{"formula": "zinc-blende AlAs", "xc": "GFN1-xTB (tight binding)", "V/N [Å³ per atom]": 21.7, "expt.": "volume = 22.67 Å³/atom (diffraction)"}
{"formula": "AsGeLi", "sg": "No. 166", "xc": "LAK", "remark": "doubtful: the gap is so narrow that the bands may be crossed or inverted", "computed band gap [eV]": 0.13}
{"formula": "F6MoPb", "sg": "No. 148", "xc": "SevenNet-0 (machine-learned potential)", "lowest zone-center optical phonon frequency (negative if imaginary) [cm-1]": 73.03}
{"formula": "NaSScSe", "sg": "No. 160", "xc": "PET-MAD-S 1.6 (machine-learned potential)", "V/N [Å³ per atom]": 24.0}
{"formula": "wurtzite AlN", "sg": "No. 186", "case": "-3.6% biaxial strain in the (10-10) plane", "xc": "PET-OMat-S+D3(BJ) (machine-learned potential)", "average κ_L at 300 K [W m-1 K-1]": 363.9, "κ_L (⊥ c, 300 K) [W m-1 K-1]": 365.2, "lattice contribution to the c-axis thermal conductivity at 300 K [W m-1 K-1]": 361.4, "mean κ_lat of the monoisotopic crystal at T = 300 K [W m-1 K-1]": 364.5, "expt.": "unstrained AlN (wurtzite, P63mc): thermal conductivity = 2.85 W/(cm K) (300 K, highest measured value), thermal conductivity = 260 W/(m K), thermal conductivity = 2.5 W/(cm K) (single crystal, 300 K)"}
{"formula": "HfN2W2", "sg": "No. 71", "xc": "DFT (LDA)", "ΔE_f [eV/atom]": -1.08}
{"formula": "HfNbN2", "sg": "P-3m1", "case": "on the lattice of HfZrN2", "xc": "DFT (r2SCAN)", "average nearest-neighbor distance [Å]": 2.265, "average nearest-neighbor distance at the 6-coordinate Nb site [Å]": 2.276}
{"formula": "Fr2MgTe2", "sg": "No. 72", "xc": "DFT (PBEsol)", "effective mass of electrons [m₀]": 0.20}
{"formula": "Al2MoPt", "sg": "No. 123", "xc": "HSEsol+SOC", "remark": "without LO-TO splitting", "maximum zone-center phonon frequency (no LO-TO splitting) [cm-1]": 354}
{"formula": "AsLa6P3Se2", "sg": "No. 5", "case": "+2.4% biaxial strain in the (100) plane", "xc": "DFT (LDA)", "density of states within about 0.4 eV of the Fermi energy [states/eV per atom]": 0.309, "strain energy [meV atom⁻¹]": 11.86, "direction-averaged in-plane stress σ_ip (positive for tension) [GPa]": 2.878}
{"formula": "ClH4Rb5", "sg": "No. 71", "xc": "DFT (PBEsol)", "ε_s": 9.3}
{"formula": "AsIn6P4Sb", "sg": "No. 156", "xc": "PET-OMAD-S (machine-learned potential)", "elastic modulus C44 [GPa]": 22.62, "ν_H": 0.303, "theoretical Vickers hardness (H_v, empirical model) [GPa]": 3.825, "polycrystalline longitudinal sound velocity [km/s]": 4.185, "v_t (polycrystal) [km/s]": 2.223, "Debye temperature from elastic constants [K]": 245.8}